Calculated properties

When Pb3Sb2O8 (C2/m) (+1.5% (001) biaxial strain) is calculated with r2SCAN+rVV10, the volume is 16.2 Å³/atom.

When RuIr3Co4 (C2/m) (magnetic ordering: 120° spiral) is calculated with AM05, the theoretical band gap is 0.00 eV.

When BaIrSiO6 (P312) (under +6.75% shear between [0001] and [11-20]) is calculated with rev-vdW-DF2, the magnetic moment is 0.17 μB/atom.

When Y2Co6Al3B (P-6m2) (cell parameters taken from Y2Ir6Al3B) is calculated with r²SCAN, the mean distance to the nearest neighbour is 2.440 Å and the mean distance from the Co site to its 8 nearest neighbours is 2.599 Å.

When eriochalcite (H4CuO2Cl2) is calculated with PET-OMat-S+D3(BJ) (machine-learned potential), the volume is 11.8 Å³/atom. Experiment gives it a volume of 12.48 Å³/atom (diffraction).

When C6H16B2Cl4N2 (P-1) ((001) plane strained biaxially by +4.5%, remaining dimensions unchanged) is calculated with r2SCAN+D3(BJ) (remark: doubtful), the hole mass (harmonic mean over directions) is 4.287 m_e.

We ran PBEsol on Sr2LaTaO6 (R-3) (cell parameters taken from Ca2LaTaO6) and found that its elastic constant C11 is 259.7 GPa, its elastic constant C12 is 184.7 GPa, its elastic constant C13 is 110.9 GPa, its elastic constant C33 is 201.9 GPa and its elastic constant C44 is -29.80 GPa.

We ran MS0 on In2Te3 (Fdd2) (on the lattice of Sb2Te3) and found that its density of states within about 0.2 eV of the Fermi level is 0.238 states/eV per atom.

We ran PBEsol on LaPtAlO6 (P312) (-2% (10-10) biaxial strain) and found that its volume is 12.5 Å³/atom.

We ran PBEsol on TiIrRhCd (F-43m) and found that its formation energy is -0.47 eV/atom.

When TiCo6Ge6 (P6/mmm) (ε_[0001] = -1.5%, uniaxial) is calculated with PBEsol, the theoretical band gap is 0.00 eV.

When Nb6GaBi (Pm-3) is calculated with PBEsol, the formation energy is -0.10 eV/atom.